First-principles data

formula	space group	system	lab value	functional	remark	result
Pt2In2Te5	P-3	-	-	r2SCAN+rVV10	-	mass per unit volume 7.79 g/cm3; E_hull (compound itself excluded from the hull) 42 meV atom⁻¹; cohesion energy 3.75 eV atom⁻¹; total DOS at the Fermi energy 0.25 per eV per atom
KBa2RuNb2O9	P-3m1	-	-	r2SCAN	-	maximum on-site magnetic moment 0.66 Bohr magnetons; spontaneous magnetization 0.06 T; unsigned degree of spin polarisation at E_F 100 %; energetic preference for ferromagnetism over the lowest-lying alternative ordering 8 meV per magnetic atom
CaNi3GeO8	R-3m	-	-	r2SCAN	-	cell volume per atom 11.7 Å3/atom
AgMoPO4F2	P-1	-	-	r2SCAN+rVV10	-	mass per unit volume 4.74 g/cm3; E_hull (compound itself excluded from the hull) 43 meV atom⁻¹; cohesion energy 4.99 eV atom⁻¹; total DOS at the Fermi energy 0.03 per eV per atom
P2O5	C2/c	-	P2O5 (Pnma): volume 11.69 Å³/atom (diffraction)	r2SCAN	-	cell volume per atom 12.6 Å3/atom
B12OS	R3m	-	-	r2SCAN+rVV10	-	formation energy per atom -0.48 eV atom⁻¹
Au2HfS3	C2/m	-	-	r2SCAN+rVV10	-	cell volume per atom 23.1 Å3/atom
ZrV2S5	C2	-	-	r2SCAN+rVV10	-	maximum on-site magnetic moment 1.93 Bohr magnetons; spontaneous magnetization 0.00 T; energetic preference for ferromagnetism over the lowest-lying alternative ordering -16 meV per magnetic atom
Rh2Sn6Ge	Pcca	-	-	r2SCAN	-	mass per unit volume 8.27 g/cm3; E_hull (compound itself excluded from the hull) 72 meV atom⁻¹; cohesion energy 4.01 eV atom⁻¹; total DOS at the Fermi energy 0.33 per eV per atom
MgMn4Ge3	Amm2	-	-	r2SCAN	-	cell volume per atom 17.0 Å3/atom
In5BiSe	P1	-	-	r2SCAN+rVV10	-	formation energy per atom -0.15 eV atom⁻¹
CoAgSnGe2	P3121	-	-	r2SCAN	the magnetic order is undecided	net magnetization 0.02 μB/atom
Li3CaV3O3H9F23	P3	start: r²SCAN	-	GW (G0W0@r2SCAN)	-	theoretical band gap 8.50 eV
In3B4	P-3m1	-	-	PBEsol	-	cell volume per atom 15.1 Å3/atom
Cr6TeO12	R-3	-	-	r2SCAN	-	net magnetization 0.84 μB/atom
GdHf4Fe5	P4/mmm	-	-	r2SCAN	-	mass per unit volume 11.60 g/cm3; E_hull (compound itself excluded from the hull) 182 meV atom⁻¹; cohesion energy 5.29 eV atom⁻¹; total DOS at the Fermi energy 0.46 per eV per atom
LuRu2Sb	Fm-3m	-	-	r2SCAN	-	formation energy per atom -0.54 eV atom⁻¹
YGaTeO6	P21	-	-	r2SCAN	-	mass per unit volume 5.87 g/cm3; cohesion energy 5.05 eV atom⁻¹
GaTi2TaO8(001) surface	P2/m	-	-	r2SCAN	-	VBM depth below vacuum 7.74 eV
Cu3Mn2SbO6	C2/m	-	-	r2SCAN+U	-	mass per unit volume 5.57 g/cm3; E_hull (compound itself excluded from the hull) 9 meV atom⁻¹
LaFe4Al8	P1	-	-	r2SCAN	-	mass per unit volume 4.81 g/cm3; E_hull (compound itself excluded from the hull) 25 meV atom⁻¹; total DOS at the Fermi energy 0.43 per eV per atom
CuMgAlTe3	P222	-	-	r2SCAN+rVV10	-	cell volume per atom 29.0 Å3/atom
MgSb5	P-3m1	-	-	r2SCAN+rVV10	-	mass per unit volume 5.98 g/cm3; E_hull (compound itself excluded from the hull) 25 meV atom⁻¹; cohesion energy 2.74 eV atom⁻¹; total DOS at the Fermi energy 0.10 per eV per atom
CaTiC	P4/nmm	-	-	r2SCAN	-	formation energy per atom -0.37 eV atom⁻¹